Computed values

Compound  Space group  Case  expt.  Theory  Remark  Volume [Å³ per atom]
InC  P63/mmc  -  -  MACE-MPA-0 (machine-learned potential)  -  17
NbPtS4  C2/m  at 1.5 GPa  -  DFT (LDA)  -  18
TiOF (titanium(III) oxyfluoride)  R-3m  -  -  PET-OMat-S (machine-learned potential)  -  10
CoCuAl  Imma  -  -  MACE-MPA-0 (machine-learned potential)  -  13
Ag5CuSn2  Pm  -2.4% strain applied along the [001] axis  -  DFT-PBE  -  19
CdSnO3 (cadmium metastannate)  R32  (0001) in-plane biaxial strain of +1.5%  -  DFT-PBEsol  -  13
Ba2SrTi3O9  Pm  -  -  MACE-MPA-0 (machine-learned potential)  -  13
hexagonal gadolinium sesquioxide  -  -1.5% strain applied along the [1-100] axis  unstrained Gd2O3 (Ia-3): volume = 15.70 Å³/atom (diffraction)  SevenNet-0 (machine-learned potential)  -  14
BaSrZr2O6  P4/mmm  (001) in-plane biaxial strain of -1.5%  -  SevenNet-0 (machine-learned potential)  -  15
MnFe6Pt2Pd  P4mm  -  -  SevenNet-l3i5 (machine-learned potential)  doubtful: it relaxed to a cell whose proportions differ from the given one's by over 8%  13
Ge3Si5  Cm  -  -  DFT (LDA)  -  21
Sn2Pb2Se3Te  P4/mmm  -  -  DFT-r2SCAN  -  30
CaIn  Pm-3m  -1% strain applied along the [111] axis  -  PET-MAD-S 1.6 (machine-learned potential)  -  28
CdI2-type MgBr2  P-3m1  -0.5% biaxial strain in the (0001) plane  -  PBE+D3(BJ)  -  26
TaV  Cmmm  -  -  vdW-DF-cx  -  16
Nb2W2As3P5  Cm  +1% strain applied along the [010] axis  -  DFT-PBEsol  -  16